| formula | symmetry | theory | remark | result | experimental value |
|---|---|---|---|---|---|
| Hf-Co-Be compound Hf3Co7Be2 | #166 | DFT (PBE) | - | volumetric mass density 10.78 g cm⁻³; signed distance to the hull of all other phases (positive above) -25 meV/atom; energy of cohesion 5.52 eV atom⁻¹; density of states at the Fermi level 1.08 per eV per atom | - |
| Mn2Fe6O11 (manganese iron oxide) | #12 | r2SCAN+rVV10 | - | cell volume per atom 10.6 Å³ per atom | - |
| RbGeH3 | P21/m | G0W0 with the Bethe-Salpeter equation (from r2SCAN) | estimated for the indirect exciton, with the direct one at 3.95 eV | calculated optical energy gap from BSE on top of G0W0 3.86 eV | - |
| SrBi2O6 (strontium bismuth oxide) | #162 | r2SCANh | - | calculated VBM–CBM gap 2.67 eV | optical gap 2.0 eV (diffuse reflectance) |
| KAlSiS4 | P4/nbm | DFT (r2SCAN) | - | formation energy per atom -1.24 eV atom⁻¹ | - |
| CsAuSe (cesium gold selenide) | #63 | hybrid DFT (HSE06) | - | calculated minimum direct band gap 2.88 eV | - |
| La2GeI2 | #164 | rev-vdW-DF2 | - | cell volume per atom 37.3 Å³ per atom | volume 37.29 Å³/atom (diffraction) |
| NaLuRh4B4 (sodium lutetium rhodium boride) | #22 | DFT (r2SCAN) | - | formation energy per atom -0.56 eV atom⁻¹ | - |
| Rb2NiFeCl6 (rubidium nickel iron chloride) | #123 | r2SCAN+U+rVV10 fit to orders, mean field | - | T_N^MF (total-energy mapping) 393 K | - |
| delafossite silver indium oxide | - | r2SCAN+rVV10 | - | elastic shear modulus 30 GPa; Young's modulus of elasticity 84 GPa | - |
| ErMoB3 (erbium molybdenum boride) | #11 | DFT (PBE) | - | bulk modulus K 185 GPa | - |
| diaspore-type gallium oxyhydroxide | - | DFT (r2SCAN) | - | volumetric mass density 5.20 g cm⁻³; signed distance to the hull of all other phases (positive above) -13 meV/atom; energy of cohesion 4.44 eV atom⁻¹ | density 5.23 g/cm³ (orthorhombic, 298 K) |